Compound, Space group, Case, Functional, Remark, Result, expt.
sidorenkite (MnNa3CPO7), -, -, DFT (PBEsol), doubtful, m_h* (harmonic average over directions) 2.006 mₑ, -
orthorhombic NiGe, "Pnma, #62", biaxially strained by +1.5% in the (001) plane, PET-OMAD-S (machine-learned potential), -, strain energy 3.816 meV/atom; mean in-plane stress σ_∥ (positive = tensile) 3.008 GPa, -
ordered KSnP0.5Sb0.5, "P3m1, #156", -, rev-vdW-DF2, without LO-TO splitting, highest phonon wavenumber at q = 0 (without LO–TO splitting) 262 cm-1, -
K4PbP2, R-3m, -, HSEsol, -, computed bandgap energy 0.00 eV, -
RuHfSi, "F-43m, #216", -, DFT (PBEsol), -, mean atomic volume 17.8 Å^3/atom, -
Cu2Ag3Co, "P4mm, #99", -, PET-OMat-S (machine-learned potential), -, C44 50.03 GPa, -
Zr2CN, "P4/mmm, #123", -, r²SCAN+SOC, -, mean density of states in a window of roughly ±0.2 eV centred on E_F 0.236 states/eV per atom; average electron speed at the Fermi level 8.543 10⁵ m/s, -
Sn7C3Ge4, "R3m, #160", -, PET-MAD-S 1.6 (machine-learned potential), without LO-TO splitting, highest phonon wavenumber at q = 0 (without LO–TO splitting) 590 cm-1, -
Zn3CSe, "P3m1, #156", -, DFT (PBEsol), -, lattice parameter along the a axis 3.633 Å; c 6.421 Å; theoretical density 6.498 g cm⁻³; mean nearest-neighbour (NN) spacing 2.222 Å, -
W7Mo, P-4m2, -, r2SCAN meta-GGA, -, lattice parameter along the a axis 5.065 Å; c 5.042 Å; theoretical density 17.75 g cm⁻³; mean nearest-neighbour (NN) spacing 2.601 Å; shortest center-to-vertex distance in the Mo coordination polyhedron 2.521 Å; longest Mo–neighbour distance in the first coordination sphere 3.101 Å, -
InBa, "Pm-3m, #221", -, vdW-DF-cx, without LO-TO splitting, highest phonon wavenumber at q = 0 (without LO–TO splitting) 97 cm-1, -
SbHF2, P4/mmm, -, DFT-LDA, -, mean atomic volume 19.3 Å^3/atom, -
Ti2MoHfO8, "P422, #89", -, PET-OMat-S (machine-learned potential), -, mean atomic volume 10.4 Å^3/atom, -
AuIn2, Fm-3m, -, DFT-LDA, -, mean atomic volume 22.6 Å^3/atom, volume = 22.91 Å³/atom (diffraction)
ordered WS0.5Se1.5, -, 2D sheet, DFT (PBE), doubtful, E_vac − E_CBM 3.34 eV, -
MgCu2-type Fe2Zr, -, -, r²SCAN+rVV10, -, total magnetic moment per atom 1.13 μB/atom, saturation moment per atom = 1.03 μB (MgCu2 type)